HSE06+D3(BJ) gives C10H10Cl4N2Zn (space group P21/c) (remark: doubtful: the cell isn't fully relaxed) a volume per atom of 12 Å^3/atom. When it is measured, the volume is 12.59 Å³/atom (173 K, diffraction). HSE06 gives AlKO₄Si (space group I4̄) (-0.5% isotropic strain within the (001) plane) a cell parameter a of 5.312 Å, a c lattice constant of 7.651 Å, a volumetric mass density of 2.433 g cm⁻³, an avg. NN distance rNN of 1.803 Å, a shortest K–neighbor distance in the first coordination shell of 2.793 Å and a distance from potassium to the furthest atom in its first coordination sphere of 2.793 Å. In experiments on unstrained AlKO4Si (kaliophilite), the density is 2.49 g/cm³. LAK gives AlGeHf (space group Cmcm) a density of states N(E) averaged over approximately EF ± 0.2 eV of 0.400 states/eV per atom. PBEsol gives Lu2ScNbO7 (space group Cmcm) a directionally averaged hole effective mass (harmonic mean) of 3.639 m_0. PBEsol gives AuAgPd2In (space group R3m) a volume per atom of 17 Å^3/atom. PET-OMat-S (machine-learned potential) predicts that L12 AgCu₃ (space group Pm3̄m) has a volume per atom of 13 Å^3/atom. SevenNet-0 (machine-learned potential) predicts that Al₂Ga₃N₄P (space group Cm) has a Debye temperature from elastic wave velocities of 522.5 K. LDA gives CdClI (space group P2₁/m) a Voigt–Reuss–Hill shear modulus of 9.28 GPa, a Hill Young's modulus EH of 24.10 GPa and a Poisson's ratio νH in the Hill approximation of 0.298. PBEsol predicts that Se₄SnTl₂Zn (space group I4̄2m) (remark: doubtful: the gap is so narrow that the bands may be inverted) has an electron effective mass of 0.37 m_0. r2SCAN gives HfOZr₂ (space group C2) (external pressure of 3 GPa) a volume per atom of 17 Å^3/atom. r2SCAN gives ordered MgTe₀.₂₅Se₀.₂₅S₂.₅ (space group P1̄) (external pressure of 3 GPa) a cell parameter a of 6.490 Å, a b-axis lattice constant of 6.670 Å, a c lattice constant of 8.659 Å, a volumetric mass density of 3.228 g cm⁻³, an avg. NN distance rNN of 2.339 Å and a shortest Mg–neighbor distance in the first coordination shell of 2.441 Å. PET-OMAD-S (machine-learned potential) predicts that Hg₅STe₅Zn (space group P3m1) has an E_form of -0.2 eV atom⁻¹.